crystal & symmetry & system & method & remark & result & experiment \\
\hline
Sr2MgTeO6 & C2/m & Cl substituting for O (5-fold site), 1 in 24 & HISS & - & calculated maximum bandgap in the neighbourhood of the Fermi energy 3.005 eV; calculated HOMO-LUMO energy gap ΔE_HL 1.661 eV; cell spin magnetic moment 1 μB; largest local magnetic moment (spin contribution) 0.160 μB & - \\
SrAl2P2 & P6_3/mmc & Pb on the Al site, 1 in 12 & r2SCAN & doubtful: the moment doesn't fit the electron count, so bands are partly filled on this k-mesh & calculated maximum bandgap in the neighbourhood of the Fermi energy 0.235 eV; calculated HOMO-LUMO energy gap ΔE_HL 0.000 eV & - \\
Sn2TiO4 & P4_2/mbc & Hf on the Sn site, 1 in 8 & HLE17 & - & calculated maximum bandgap in the neighbourhood of the Fermi energy 0.391 eV; calculated HOMO-LUMO energy gap ΔE_HL 0.000 eV & Sn2TiO4 (P42/mbc): optical gap = 1.5 eV (roughly, the onset of the photovoltage, at an unstated temperature, by surface photovoltage spectroscopy, on a powder) \\
KYRuH6 & F-43m & neutral antisite Y on the Ru sublattice, 72-atom cell & DD-r²SCANH & - & calculated maximum bandgap in the neighbourhood of the Fermi energy 2.442 eV; calculated HOMO-LUMO energy gap ΔE_HL 2.442 eV; cell spin magnetic moment 1 μB; largest local magnetic moment (spin contribution) 0.142 μB & - \\